Calculated properties

compound	symmetry	system	theory	remark	result	measured
trigonal Ru2Rh	P-3m1, no. 164	-	DFT-PBEsol	-	electronic DOS in a window of about ±0.2 eV centered on the Fermi energy 1.083 states/eV per atom; mean Fermi velocity ⟨vF⟩ 5.219 10⁵ m/s	-
monoclinic W3NbS8	Cm, no. 8	[010] axis strained uniaxially by -3%	r2SCAN+D3(BJ)	-	maximum first-shell W–neighbour separation r_max 2.423 Å; average Poisson strain 0.556 %	-
monoclinic diphosphorus triselenide	P21/c, no. 14	-	revPBE+D3(BJ)	-	calculated E_gap 0.81 eV	-
orthorhombic Zn3Sn2CdO6	Pmm2, no. 25	pressurized to 6 GPa	PBE+D3(BJ)	-	mass density 7.178 g/cm³; mean nearest-neighbour distance 2.069 Å; minimum first-shell coordination distance d_min of Zn 1.944 Å; maximum first-shell Zn–neighbour separation r_max 2.190 Å; ΔV/V -21.34 %	-
tetragonal AgLiClBr	P4/mmm, no. 123	-1.2% biaxial strain parallel to (100)	DFT-PBE	doubtful	maximum first-shell Li–neighbour separation r_max 2.800 Å	-
tetragonal HfGeSi4N8	I-4, no. 82	-	GFN1-xTB (tight binding)	doubtful	hole conductivity effective mass (directional harmonic mean) 6.503 m_0	-
tetragonal TiNbPb2O6	P4/mmm, no. 123	-	SevenNet-l3i5 (machine-learned potential)	-	minimum optical phonon frequency ω_min at the Γ point (imaginary modes negative) -39.24 1/cm	-
rhombohedral Mo2Ta2O11	R-3m, no. 166	-	PBE+D3(BJ)	doubtful	hole conductivity effective mass (directional harmonic mean) 2.242 m_0	-
tetragonal Cs2ClBr	P4/mmm, no. 123	(001)-plane biaxial strain: +3%, cell clamped out of plane	DFT-PBEsol	-	minimum optical phonon frequency ω_min at the Γ point (imaginary modes negative) 27.15 1/cm; average electronic part of the relative permittivity 2.966; mean long-wavelength refractive index 1.722; birefringence (ne − no) -0.002	-
trigonal In3P2As	P3m1, no. 156	-	DFT (LDA)	-	cell volume per atom 25.8 Å3/atom	-
trigonal Al2Ta3Ti3C4	P-3m1, no. 164	-	DFT-r2SCAN	doubtful: it includes the strain energy of another functional's geometry	ΔHf -0.85 eV per atom	-
rhombohedral ZnMg6S7	R-3m, no. 166	-	DFT-PBE	-	ΔHf -1.29 eV per atom	-
monoclinic SnCdPbTe3	Cm, no. 8	[100] axis strained uniaxially by +1.5%	DFT-PBE	-	cell volume per atom 33.6 Å3/atom	-
HfSnS4	P3m1	-	WC	doubtful: it includes the strain energy of another functional's geometry	ΔHf -1.06 eV per atom	-
ZnMnTe2	Pmmm	on the lattice of CdMnTe2	DFT-PBEsol	-	mean nearest-neighbour distance 2.914 Å; average Zn-site bond length (6 nearest neighbors) 2.922 Å	-
TiSnS2Se2	-	sheet, on the lattice of HfSnS2Se2	DFT-r2SCAN	-	electron affinity χ 6.26 eV	-
defect chalcopyrite cadmium thioaluminate	-	pressurized to 4 GPa	TASK	doubtful	hole conductivity effective mass (directional harmonic mean) 0.625 m_0	-
Fe3CoPdNi	Cm	-1.2% uniaxial strain along [001]	SevenNet-l3i5 (machine-learned potential)	-	strain energy Es 0.542 meV per atom; σ_uniaxial (tensile > 0) -1.205 GPa	-
1T-niobium disulfide	P-3m1, no. 164	-	DFT-PBE	-	electronic DOS in a window of about ±0.2 eV centered on the Fermi energy 0.630 states/eV per atom; mean Fermi velocity ⟨vF⟩ 4.254 10⁵ m/s	-
orthorhombic SnTi2Ba3O9	Cmmm, no. 65	applied [010]–[100] shear of +3.38%	DFT-r2SCAN	-	calculated lowest direct band-gap energy E_dir 2.753 eV	-
tetragonal TiZrSe4	P-4m2, no. 115	-	PET-OMAD-S (machine-learned potential)	-	cell volume per atom 22.0 Å3/atom	TiZrSe4 (P2/m): volume = 23.13 Å³/atom (diffraction)
trigonal CdSiN2	P3m1, no. 156	pressurized to 3 GPa	PBE+D3(BJ)	-	cell volume per atom 11.9 Å3/atom	-
titanium disulfide	-	2D sheet	DFT-PBE	without LO-TO splitting	ω_max(Γ) 375 1/cm	-
α-cristobalite silica	-	-	PBE+D3	-	calculated lowest direct band-gap energy E_dir 5.596 eV	SiO2 (P42/mnm): optical gap = 8.75 eV (single crystal, 290 K, optical absorption threshold)